{"formula": "β-InGaO3", "xc": "GGA-PBE", "calculated band-gap energy [eV]": 1.46, "expt.": "band gap 3.3 eV (β-Ga2O3 type, approximate)"}
{"formula": "ordered Mg0.5Zn0.5F2", "sg": "No. 109", "xc": "HSE06@PBE", "calculated band-gap energy [eV]": 7.29}
{"formula": "B1 Ga3 P4", "sg": "No. 215", "xc": "GGA-PBE", "calculated band-gap energy [eV]": 1.17}
{"formula": "Cd1 Mg1 O4 Sn1 Zn1", "sg": "No. 47", "xc": "r²SCAN", "calculated band-gap energy [eV]": 0.00}
{"formula": "(001)-oriented rock-salt cesium chloride surface", "sg": "No. 225", "case": "6.9 Å film", "xc": "HSE06@PBE", "calculated band-gap energy [eV]": 5.88, "expt.": "bulk CsCl (Pm-3m): band gap 8.4 eV (approximate, exciton absorption not clearly separated, optical absorption)"}
{"formula": "Mo1 S1 Te3 W1", "sg": "No. 12", "case": "nanosheet, 1 layer", "xc": "HSE06", "calculated band-gap energy [eV]": 1.54}
{"formula": "(100)-oriented Cr1 F6 Li2 surface", "sg": "No. 136", "case": "4.6 Å film", "xc": "GGA-PBEsol", "calculated band-gap energy [eV]": 0.00}
{"formula": "Al1 In3 Mg2 O8", "sg": "No. 166", "xc": "HSE06@PBE", "calculated band-gap energy [eV]": 3.71}
{"formula": "tetragonal LaC2", "sg": "I4/mmm", "case": "(110) surface, 11.2 Å film", "xc": "GGA-PBE", "calculated band-gap energy [eV]": 0.00, "expt.": "bulk LaC2 (I4/mmm): band gap 0 eV (a metal, no gap)"}
{"formula": "S1 Sc2 Se1 Te1", "case": "nanosheet", "xc": "GGA-PBEsol", "calculated band-gap energy [eV]": 0.57}
{"formula": "WMoTe4", "sg": "Pmma", "xc": "LDA", "calculated band-gap energy [eV]": 0.75}
{"formula": "(11-20)-oriented Al1 Ga1 O3 surface", "sg": "No. 161", "case": "7.3 Å film", "xc": "HSE06@PBE", "calculated band-gap energy [eV]": 3.96, "expt.": "Al1 Ga1 O3 (alloy, R-3c): band gap 6.45 eV (film, XPS energy-loss onset)"}
{"formula": "Al2O3 (alumina)", "sg": "No. 160", "xc": "HSE06", "calculated band-gap energy [eV]": 6.10, "expt.": "Al2O3 (phase not stated): band gap 8.7 eV (approximate value)"}
{"formula": "(110)-oriented half-Heusler LuPtBi surface", "sg": "No. 216", "case": "4.7 Å film", "xc": "GGA-PBE", "calculated band-gap energy [eV]": 0.00}
{"formula": "(010)-oriented calcium carbide-II surface", "sg": "No. 15", "case": "8.2 Å film", "xc": "PBE0@PBE", "calculated band-gap energy [eV]": 4.27}
{"formula": "ordered CdS0.5Se0.5", "sg": "No. 31", "xc": "HSE06@PBE", "calculated band-gap energy [eV]": 1.75}